DFT results

mBEEF run on WRu3Ge4 (R3) finished: average volume per atom = 14 Å³/atom
rev-vdW-DF2 run on MgGeO3 (magnesium metagermanate) (Pmma) finished: electron effective mass m* = 0.32 m₀
DFT (PBEsol) run on Rh3PdGa2 (P-3m1) finished: formation energy from the elements = -0.5 eV/atom
DFT (PBEsol) run on Mg2Hg2S3Se (P3m1), on the lattice of Mg2Cd2S3Se finished: calculated lowest direct band-gap energy E_dir = 0.294 eV
PBEsol+D3 run on In4Al4NAs7 (R3m) (remark: doubtful: it includes the strain energy of another functional's geometry) finished: formation energy from the elements = -0.3 eV/atom
SevenNet-0 (machine-learned potential) run on Sr2CuO3 (distrontium cuprate) (Immm), -1.2% biaxial strain in the (001) plane finished: average volume per atom = 15 Å³/atom; vs experiment: unstrained Sr2CuO3 (Immm): volume 14.54 Å³/atom (diffraction)
HSE12 run on Cd3Nd (Fm-3m) (remark: not the ground state; doubtful: the run may have ended in a false, metastable or unconverged electronic or spin state) finished: magnetic moment per atom = 1.0 μB per atom
r2SCAN meta-GGA run on ZnHfN2 (P3m1), at 5 GPa finished: relative change in volume ΔV/V_0 = -2.294 %
DFT-LDA run on InBN2 (P-4m2) finished: average volume per atom = 10 Å³/atom
DFT (PBEsol) run on MgTaAu2 (Pmmm), on the lattice of MgTaIr2 finished: N(E) within ~0.2 eV of E_F = 0.612 states/eV per atom, ⟨v_F⟩ = 5.027 10⁵ m/s, ħω_p (directional average) = 5.928 eV, direction-averaged resistivity scaling figure of merit (ρ_0λ) = 8.698 10⁻¹⁶ Ω m²
r2SCAN meta-GGA run on wurtzite zinc telluride, +2.4% biaxial strain in the (10-10) plane, other dimensions held finished: avg. NN distance r_NN = 2.675 angstrom, distance from zinc to the closest atom in its first coordination shell = 2.675 angstrom, first-shell Zn bond distance (max.) = 2.707 angstrom
HSE06 hybrid DFT run on gamma-copper(I) iodide finished: calculated lowest direct band-gap energy E_dir = 2.737 eV; vs experiment: band gap 2.95 eV (sphalerite, 298 K, direct)
PET-MAD-S 1.6 (machine-learned potential) run on ordered Ga0.5Al0.5O (R-3m), -1.2% uniaxial strain along [1-100] finished: softest optical mode frequency at q = 0 (negative if unstable) = 146.8 1/cm
r2SCAN meta-GGA run on Mg2Cd2Zn2SO5 (C2) (remark: without LO-TO splitting) finished: highest optical phonon frequency at Γ = 530 1/cm
r2SCAN meta-GGA run on Ru3AuAl4 (Pmmm) finished: N(E) within ~0.2 eV of E_F = 0.199 states/eV per atom
DFT (PBEsol) run on ordered RhCd0.5Hg1.5 (Cmmm), -3% uniaxial strain along [010] finished: average volume per atom = 17 Å³/atom
evGW0@r2SCAN run on ZrGeO4 (zirconium germanate) (I41md) finished: calculated lowest direct band-gap energy E_dir = 4.158 eV
r2SCAN meta-GGA run on NaAg2AlF6 (R-3) finished: electron effective mass m* = 0.52 m₀
DFT (PBEsol) run on AgAs3O6 (P2/m) finished: softest optical mode frequency at q = 0 (negative if unstable) = -192.6 1/cm
PET-OMAD-S (machine-learned potential) run on InGa5Sb6 (R3), -1% biaxial strain in the (0001) plane finished: strain energy = 1.929 meV/atom, mean biaxial stress (tension positive) = -1.059 GPa
r2SCAN meta-GGA run on zinc-blende ZnS (F-43m), +6.75% shear strain between [110] and [001] finished: strain energy = 13.93 meV/atom, tangential stress = 3.378 GPa
r2SCAN meta-GGA run on Ru5Cu3 (P-6m2) finished: calculated bandgap energy = 0.0 eV
SevenNet-l3i5 (machine-learned potential) run on Mg2Rh (I4/mcm) finished: formation energy from the elements = -0.4 eV/atom
HSE06 hybrid DFT run on SrZnP (C2/m) finished: formation energy from the elements = -0.8 eV/atom
r2SCANh run on InAl2P2Sb (I-4m2), at 4 GPa finished: calculated bandgap energy = 1.7 eV
DFT-LDA run on In3Li (Pm-3m) finished: average volume per atom = 22 Å³/atom
EAM (force field) run on TaWMo4 (Cmmm), -3% biaxial strain in the (010) plane finished: average volume per atom = 16 Å³/atom
r2SCAN meta-GGA run on GeSc2STe3 (R3m), -0.5% biaxial strain in the (0001) plane finished: N(E) within ~0.2 eV of E_F = 0.241 states/eV per atom
r2SCAN+rVV10 run on FeC2N2SeS (Cm) (remark: not the ground state) finished: calculated bandgap energy = 0.4 eV
HSE06+D3(BJ) run on TiSnTe4 (P3m1), on the lattice of ZrSnTe4 finished: N(E) within ~0.2 eV of E_F = 0.264 states/eV per atom
DFT (PBEsol) run on WAuNi2 (I-4m2) (remark: without LO-TO splitting) finished: highest optical phonon frequency at Γ = 250 1/cm
PET-OMAD-S (machine-learned potential) run on LiZrRuP (F-43m) finished: longitudinal sound velocity v_l (polycrystalline) = 5.737 km s⁻¹, polycrystalline shear wave velocity = 2.776 km s⁻¹, Debye temperature derived from elastic moduli = 386.6 K